Ge, doped with 10^19.9 cm⁻³ Ga, grown at 900 °C
functional: our DFT code (r2SCAN)
remark: in holes, at the solubility limit
log10 of the maximum achievable doping in cm⁻³: 20.94

Cs3F6Ga in C2/m, element: F, temperature: 800, vacancies: 0
functional: PET-MAD, by classical dynamics
remark: an upper limit
base-10 logarithm of the tracer self-diffusion coefficient of fluorine (or an upper bound on it) in the perfect lattice at 800 K, from molecular dynamics with a universal machine-learning potential: -8.24 cm²/s
base-10 logarithm of the fluorine ionic conductivity (or its upper limit) in the pristine crystal at 800 K from molecular dynamics with a universal interatomic potential: -3.43 S/cm

rhombohedral FLaO
functional: r2SCAN+rVV10
ΔHf: -4.2 eV/atom
experiment: formation enthalpy = -1211 kJ/mol (powder, 298 K, oxide melt drop solution calorimetry)

BeSe2Zn in Pna21, Cl on the Se site
functional: r2SCAN+rVV10, against HSE06's band edges
depth of the donor charge transition level from the CBM: 1.08 eV
acceptor level above the VBM: 2.62 eV
depth ΔE of the deepest defect level from the closer of Ec and Ev: 1.08 eV

CeO4Sr2 in Pbam
functional: the study of doping limits (r2SCAN, against HSE06's band edges)
p-type pinning energy relative to the VBM: 1.19 eV
n-type Fermi-level pinning position below the conduction band edge: 0.00 eV

BaInLuO4 in Pnma
functional: DFT-r2SCAN
volume per atom: 14 Å³ per atom

BAs with 10^18.76 beryllium dopant atoms per cubic centimetre, synthesized at 900 °C with the anion share set to 0.5
functional: HSE06 (33% exact exchange in cubic BN) with charge corrections
acceptor ionization energy EA: 0.0488 eV

SnSe with 10^20.37 potassium dopant atoms per cubic centimetre, synthesized at 670 °C with the anion share set to 1
functional: VASP (PBEsol with hybrid band edges)
log10 of the free hole concentration p in cm⁻³: 20.37
acceptor ionization energy EA: 0.00335 eV
log10 of the compensating charge density in cm⁻³: 17.85
dopant supersaturation: 0.228 eV

Mg4O12Pb3Ti in R3, (11-20) facet
functional: r2SCAN+rVV10
ionization potential (semilocal DFT): 7.58 eV
electron affinity Eea calculated with a semilocal XC functional: 5.71 eV

NaCl-type STh
functional: DFT-r2SCAN
net magnetic moment μ: 0.0 μB/atom

hole polaron in rutile-type SnO2 strained by +1% and −1%
functional: VASP (tuned hybrid, single points)
energy gain upon self-trapping: 0.272 eV
polaron hopping barrier: 0.362 eV
optical trap energy: 1.79 eV

Σ5(210) grain boundary of silver doped with two beryllium atoms
functional: VASP (PBEsol)
boundary energy σGB: -0.106 J/m^2
ideal work of adhesion: 2.42 J/m^2
GB expansion: 0.552 angstrom

CdO6Sb2 in P-31m
functional: r2SCAN+rVV10
ΔHf: -1.6 eV/atom

TaSBr in Imm2, (001) surface
functional: the study of adsorption in HSE06 (starting from r2SCAN's structures)
energy of adsorption of CO from the Heyd–Scuseria–Ernzerhof (HSE06) functional: -1.08 eV

Ba2NbO5Rb in I4/mcm
functional: DFT-r2SCAN
volume per atom: 19 Å³ per atom

B2NaO5Sc in P21/c
functional: DFT-r2SCAN
hole polaron level above the VBM: 2.46 eV
hole self-trapping energy: 1.10 eV

GaAs with 10^15.5 mercury dopant atoms per cubic centimetre, synthesized at 550 °C with the anion share set to 0.42
functional: VASP (PBEsol)
log10 of the free hole concentration p in cm⁻³: 16.42
dopant supersaturation: -0.248 eV

Si: the Si(001) surface with 1 B, 1 C, 1 Si and 1 H added, structure 46a71d
functional: DFT-r2SCAN
E − E_start: -0.58 eV

ILi3O in Cmcm
functional: DD-r2SCANH with spin-orbit coupling
DD-r2SCANH minimum direct gap minus fundamental gap: 0.11 eV

hexagonal O3Sm2 in P-3m1
functional: a learned potential, on slabs that it relaxed and DFT didn't
weighted surface energy ⟨γ⟩ from the Wulff construction (slabs optimised with an ML potential, not with DFT): 1.03 J/m^2
area fraction of the dominant facet family in the Wulff shape (MLIP-relaxed slabs, no DFT relaxation): 73 %
flatness of the equilibrium crystal shape from slabs relaxed with a machine-learning potential rather than DFT: 1.14
Wulff shape elongation (MLIP-relaxed slabs, no DFT relaxation): 1
Wulff shape sphericity (MLIP-relaxed slabs, no DFT relaxation): 0.87

A-type NiSi2 contact on silicon doped to 3 × 10²⁰ cm⁻³ with 1/3 monolayer of aluminum in atomic plane 1
functional: PBEsol interface lineup with HSE06 bulk band edges including spin-orbit coupling
electron barrier height: 0.815 eV

TlPbLaF6 in Imm2
functional: DFT-r2SCAN
volume per atom: 18 Å³ per atom

Pd-terminated Pd/Pt bilayer supported on Au(111) at T = 200 °C
functional: RPBE harmonic vibrations
M-CO stretch of top-site CO: 462 cm-1

BaO2 in Pnma
functional: DFT-r2SCAN
net magnetic moment μ: 0.0 μB/atom

H6KMg2Na in R32
functional: DFT-r2SCAN
theoretical density: 1.63 g/cm3
cohesive energy Ec: 2.26 eV/atom

InRhSn in I4/mmm
functional: DFT-r2SCAN
volume per atom: 21 Å³ per atom

AuBe2Ir in Fm-3m
functional: DFT-PBE
ΔHf: -0.3 eV/atom

Fe4LiMgP4 in P-3m1
functional: DFT-r2SCAN
theoretical density: 3.98 g/cm3
decomposition energy ΔEd (compound minus competing phases): 152 meV atom⁻¹
cohesive energy Ec: 3.95 eV/atom
Fermi-level density of states: 0.36 per eV per atom

FNTh in R-3m, (0001) facet
functional: DFT-r2SCAN
IP: 4.2 eV

H36Mg15Os6Sb2 in Pm
functional: DFT-HSE06
theoretical smallest direct gap: 2.30 eV

alpha-AlLi5O4
functional: DFT-r2SCAN
ΔHf: -2.4 eV/atom

K2Ge2O3 in I213
functional: DFT-HSE06
theoretical E_gap: 2.5 eV